{"formula": "NdCoSi", "sg": "P4/nmm", "xc": "r2SCAN+rVV10", "incompressibility [GPa]": 75}
{"formula": "CoSbSe", "sg": "P213", "xc": "r2SCAN+rVV10", "incompressibility [GPa]": 115}
{"formula": "thallium(I) selenide (Tl2Se)", "sg": "P63/mmc", "xc": "r2SCAN+rVV10", "incompressibility [GPa]": 22}
{"formula": "RbV4O10", "sg": "Immm", "xc": "DFT (r2SCAN)", "incompressibility [GPa]": 36}
{"formula": "LiScZr15O31", "sg": "P1", "xc": "DFT (r2SCAN)", "incompressibility [GPa]": 187}
{"formula": "Ru2Si", "sg": "Pnma", "xc": "DFT (r2SCAN)", "incompressibility [GPa]": 281}
{"formula": "Sc2Hf4Ta2C7", "sg": "C2/m", "xc": "DFT (r2SCAN)", "incompressibility [GPa]": 199}
{"formula": "NbSe2Br2", "sg": "P-1", "xc": "r2SCAN+rVV10", "incompressibility [GPa]": 27}
{"formula": "ThPd3Au4", "sg": "P4mm", "xc": "DFT (r2SCAN)", "incompressibility [GPa]": 143}
{"formula": "Pt4AgAu", "sg": "C2/m", "xc": "DFT (r2SCAN)", "incompressibility [GPa]": 200}
{"formula": "TiSb2", "sg": "Pnnm", "xc": "r2SCAN+rVV10", "incompressibility [GPa]": 90, "experiment": "TiSb2 (CuAl2-type, I4/mcm): bulk modulus = 91 GPa (resonant ultrasound spectroscopy)"}
{"formula": "K3SrCaY3Mn4O16", "sg": "Cm", "xc": "DFT (r2SCAN)", "incompressibility [GPa]": 116}
{"formula": "MgTi4C2N3", "sg": "R-3m", "xc": "DFT (r2SCAN)", "incompressibility [GPa]": 249}
{"formula": "VO[BO2F(OH)]", "sg": "P-1", "xc": "r2SCAN+U+rVV10", "incompressibility [GPa]": 24}
{"formula": "CaMg2Ni9", "sg": "R-3m", "xc": "DFT (r2SCAN)", "incompressibility [GPa]": 137}
{"formula": "LiNbTeO6", "sg": "R3", "xc": "DFT (r2SCAN)", "incompressibility [GPa]": 121}